Simulation summary

## hexagonal Hf$_{6}$GaSn intermetallic (space group P$\bar{6}$m2)
PBE results
mass per unit volume: 12.44 g/cm³
nearest-neighbor distance averaged over all atoms: 3.080 Å
lattice parameter a: 6.197 Å
c lattice constant: 5.057 Å
average distance from the Hf site to its 12 nearest neighbors: 3.099 Å

## Pt3ZnO6 (space group Cmmm)
r2SCAN results
maximum first-shell bond length around oxygen: 2.175 Å

## MoMnP2 (space group P-3m1), on the lattice of CrMnP2
PBE results
calculated band gap: 0.00 eV

## rhombohedral Cr$_{2}$S$_{3}$ (chromium(III) sulfide) (space group R$\bar{3}$)
HSE06 results
net spin moment: 0.00 μB per atom

## trigonal Hf$_{3}$VC$_{2}$N$_{2}$ (space group P3m1), in the Nb$_{3}$VC$_{2}$N$_{2}$ lattice
PBE results
calculated band gap: 0.00 eV

## tetragonal GeSn$_{2}$N$_{4}$ (space group I$\bar{4}$2d), external pressure of 16 GPa
PET-OMat-S (machine-learned potential) results
wavenumber of the lowest-lying optical phonon at the Brillouin zone centre (negative if imaginary): 87.82 cm-1

## rutile-type beryllium fluoride (space group P4$_{2}$/mnm)
PET-OMat-S (machine-learned potential) results
mean atomic volume: 7.9 Å^3/atom
measured: BeF2 (P6222): volume 12.43 Å³/atom (diffraction)

## tetragonal Zn$_{4}$ZrP$_{2}$As$_{2}$ (space group P4/mmm)
PBEsol results
formation energy from the elements: -0.27 eV/atom